Computed values

[LDA] NaNbO3 (space group R3m): calculated smallest direct gap = 3.347 eV; vs experiment: NaNbO3 (Pbcm): smallest direct gap = 4.45 eV (295 K, spectroscopic ellipsometry)
[r²SCAN] W3Mo5 (space group C2), under biaxial strain of -2.4% in the (001) plane: density of states within about 0.2 eV of the Fermi level = 0.504 states/eV per atom, mean in-plane stress, positive in tension = -13.01 GPa
[MS2] chalcopyrite MgGeAs2: volume = 24.7 Å³/atom
[PET-OMAD-S (machine-learned potential)] TaNbRu2 (space group P4/mmm), under biaxial strain of +0.75% in the (001) plane: energy relative to the unstrained cell = 1.591 meV/atom, mean in-plane stress, positive in tension = 2.130 GPa
[GFN1-xTB (tight binding)] alpha-Si3N4 (space group P31c), -3% uniaxial strain along [1-100], other dimensions held: calculated smallest direct gap = 5.408 eV; vs experiment: unstrained Si3N4 (P31c): optical gap = 5.6 eV (powder, diffuse reflectance edge)
[r²SCAN] RuPdNi2Ge4 (space group Pm): lattice constant a = 5.651 Å, lattice constant b = 3.263 Å, lattice constant c = 6.258 Å, density = 8.858 g/cm³, mean distance to the nearest neighbour = 2.405 Å, β of the conventional cell = 90.19 °
[SevenNet-0 (machine-learned potential)] K2TaSbO6 (space group P4/mmm), uniaxial strain ∥ [110]: +2%: energy relative to the unstrained cell = 4.206 meV/atom, uniaxial stress, positive in tension = 5.151 GPa
[PBEsol] zinc-blende ZnS (space group F-43m), uniaxial strain ∥ [111]: +2.4%: static permittivity = 9.2; vs experiment: unstrained ZnS (F-43m): static permittivity = 8.9 (300 K, oscillator fit to infrared reflectivity)
[WC] Fe3Pt5 (space group Pm): density of states within about 0.2 eV of the Fermi level = 0.915 states/eV per atom, spin polarisation near the Fermi level = -26.35 %, largest spin moment on one atom = 2.951 μB
[PBE+D3(BJ)] TaWMo2S8 (space group Pmm2), uniaxial strain ∥ [100]: +1.2%: longest distance from S to its first shell of neighbours = 2.445 Å, mean transverse strain = -0.205 %
[PBEsol] BiSbSe3, two-dimensional (2D) nanosheet, +1% uniaxial strain along the shortest lattice vector: energy relative to the unstrained cell = 0.484 meV/atom, uniaxial stress, positive in tension = 0.630 N/m
[SevenNet-l3i5+D3(BJ) (machine-learned potential)] GeSiS4 (space group P-4m2): bulk modulus = 28 GPa
[PW91] Fe3Co2Ni7 (space group P-4m2), under biaxial strain of -2.4% in the (001) plane: calculated band gap = 0.00 eV
[MACE-MPA-0 (machine-learned potential)] Cd3SiTe (space group Pmmm) (remark: doubtful: it relaxed to a cell whose proportions differ from the given one's by over 8%): bulk modulus = 36 GPa
[HSE06+D3(BJ)] Sn2GeN4 (space group P21/m): calculated band gap = 1.90 eV
[PBEsol] LaAlO3 (space group Imma), under 1.5 GPa pressure: mean electron mass = 0.62 m_e
[PBE+D3(BJ)] PbZnSeTe (space group R3m), using the CdZnSeTe cell parameters (remark: doubtful: the gap is so narrow that the bands may be crossed or inverted): calculated band gap = 0.06 eV
[r²SCAN] Pb2CGe (space group P-4m2): density of states within about 0.2 eV of the Fermi level = 0.270 states/eV per atom
[PET-OMat-S (machine-learned potential)] HfZrSi3 (space group Cc): volume = 16.5 Å³/atom
[PBEsol] TaNbVN3 (space group P3m1): density of states within about 0.4 eV of the Fermi level = 0.151 states/eV per atom
[r²SCAN] B-phase VO2: volume = 11.3 Å³/atom; vs experiment: volume = 11.42 Å³/atom (diffraction)
[RPBE] Sc3TiN4 (space group Pm-3m): shear modulus (Hill average) = 162.0 GPa, Young's modulus (Hill average) = 384.1 GPa, elastic constant C11 = 404.6 GPa, elastic constant C12 = 103.3 GPa, elastic constant C44 = 170.0 GPa
[mBJ] CaSnZr2O6 (space group Pmm2), using the SrSnZr2O6 cell parameters: calculated band gap = 3.52 eV
[HSE06] raspite-type PbWO4, uniaxial strain ∥ [100]: +0.5%: calculated band gap = 3.65 eV; vs experiment: unstrained PbWO4 (P21/c): optical gap = 3.75 eV (6 K, exciton band from reflectance with Kramers-Kronig analysis)
[PBEsol] SrO (space group P4/nmm): density = 5.233 g/cm³, mean distance to the nearest neighbour = 2.423 Å, lattice constant a = 4.392 Å, lattice constant c = 3.408 Å, shortest distance from Sr to another atom = 2.423 Å; vs experiment: SrO (cubic, Fm-3m): density = 5.1 g/cm³ (298 K)
[LDA] LaFe2AsN (space group Cmcm), -1% biaxial strain in the (100) plane: density of states within about 0.2 eV of the Fermi level = 0.580 states/eV per atom
[PET-MAD-S 1.6 (machine-learned potential)] Ge7Si (space group Pmm2), under biaxial strain of -3% in the (100) plane (remark: without LO-TO splitting): top optical phonon = 404 cm-1
[LDA] Mn3Co6Ga2Sn (space group P-3m1), using the Mn3Co6Ga2Ge cell parameters (remark: doubtful: the average over energy may be far from the value at the Fermi level itself, and can even change the other way): spin polarisation near the Fermi level = 50.64 %
[LDA] LaFeO3 (space group Pm-3m), under 3 GPa pressure (remark: doubtful: it includes the strain energy of another functional's geometry): enthalpy relative to the R-3c structure = 6.96 meV/atom
[r²SCAN] In2Al2As3Bi (space group R3m): calculated band gap = 0.00 eV
[PBE] Ge2BiSb3Te8 (space group R3m): lattice constant a = 4.332 Å, lattice constant c = 80.38 Å, density = 6.636 g/cm³, mean distance to the nearest neighbour = 3.024 Å, shortest distance from Bi to its first shell of neighbours = 3.083 Å, longest distance from Bi to its first shell of neighbours = 3.359 Å
[PBE+D3(BJ)] Ga4TeSe3 (space group P3m1): elastic constant C13 = 10.71 GPa, elastic constant C33 = 38.44 GPa, elastic constant C44 = 9.62 GPa, Poisson's ratio (Hill average) = 0.248